Calculated properties

Q: What does HSE06 hybrid DFT give for ordered Ge0.25Si0.75O2 in #143?
A: The computed band gap is 6.71 eV.

Task: estimate the GGA-PBE result for mercury manganese telluride (HgMnTe2) in #8 (remark: doubtful: the gap is so narrow that the bands may be inverted).
Answer: mean electron mass 0.05 electron masses

Q: What does GGA-PBEsol give for corundum V2O3 in R-3c (-2.4% uniaxial strain along [0001])?
A: The net moment is 0.43 μB per atom.

Task: estimate the GGA-PBE result for silver lithium selenide (AgLiSe) in #123.
Answer: volume 24.3 Å³ per atom

Task: estimate the GGA-PBE result for scheelite-type ZrGeO4 (under uniaxial strain of +2.25% in the [001] direction).
Answer: computed smallest direct gap 4.070 eV

Q: What does GGA-PBEsol give for strontium titanium manganese oxide (Sr2TiMnO6) in #123 (remark: not the ground state; doubtful)?
A: The density of states within about 0.2 eV of the Fermi level is 0.082 states/eV per atom and the spin polarisation near the Fermi level is 98.10 %.

Q: What does GGA-PBEsol give for α-LiBO2 (-1% equibiaxial strain in (001))?
A: The mean electron mass is 0.63 electron masses.

Experimentally, unstrained Si3N4 (P31c) has an optical gap of 5.6 eV (powder, diffuse reflectance edge).
Q: What does GGA-PBE give for α-Si3N4 in P31c (-0.75% biaxial strain in the (0001) plane)?
A: The computed smallest direct gap is 4.863 eV.